PBE+D3 run on ordered In0.75Ga0.25Te0.5Se0.5, ultrathin sheet, uniaxial strain ε_yy = -1%, y in-plane and ⊥ shortest lattice vector (remark: doubtful) finished: hole mass (harmonic mean over directions) = 0.244 m_e
PET-MAD-S 1.6 (machine-learned potential) run on ordered AlAs0.25P0.25Sb0.5 (Pm) finished: lowest optical phonon at the zone centre (negative if imaginary) = 62.91 cm⁻¹
optB88-vdW run on ordered Ta0.5Nb0.5Te2 (P-6m2) (remark: doubtful: it includes the strain energy of another functional's geometry) finished: formation energy = -0.4 eV/atom
GGA-PBE run on 2H-CuO2Sc, under biaxial strain of +1.6% in the (0001) plane, other dimensions fixed finished: energy relative to the unstrained cell = 4.952 meV/atom, mean in-plane stress, positive in tension = 4.005 GPa
GGA-PBEsol run on ordered CdS0.75Se0.25 (P3m1) finished: density = 5.081 g/cm³, mean distance to the nearest neighbour = 2.535 Å, lattice constant a = 4.163 Å, lattice constant c = 13.60 Å, mean distance from the Cd site to its 4 nearest neighbours = 2.551 Å
WC run on CCr3N3Ta (P3m1), -0.8% [0001] uniaxial strain finished: density of states within about 0.2 eV of the Fermi level = 0.416 states/eV per atom
GGA-PBEsol run on PdSi2Ti (P4/mmm), fixed TiNiSi2 cell finished: mean distance to the nearest neighbour = 2.571 Å, mean distance from the Pd site to its 12 nearest neighbours = 2.603 Å
GLLB-SC run on ordered Sn0.25Ge0.75Se (Pm) finished: hole mass (harmonic mean over directions) = 0.379 m_e
HSE06@PBE run on W3MoS8 (P-6m2), +2.4% shear strain between [0001] and [11-20] finished: calculated smallest direct gap = 2.052 eV [measured: Mo0.25W0.75S2 (alloy, P63/mmc): optical gap 1.9 eV (1 layer, reflectance contrast at room temperature)]
vdW-DF-C09 run on O6Pb3Se (Cmcm) (remark: doubtful) finished: hole mass (harmonic mean over directions) = 3.233 m_e
SevenNet-l3i5 (machine-learned potential) run on Ga3Mg2O8Sc (R-3m) finished: shear modulus (Hill average) = 66.39 GPa, Young's modulus (Hill average) = 173.8 GPa, elastic constant C11 = 258.2 GPa, elastic constant C12 = 110.8 GPa, elastic constant C13 = 88.68 GPa, elastic constant C33 = 274.9 GPa
PBE+D4 run on ZnO (zinc oxide) finished: volume = 12 Å³/atom [measured: volume 11.80 Å³/atom (diffraction)]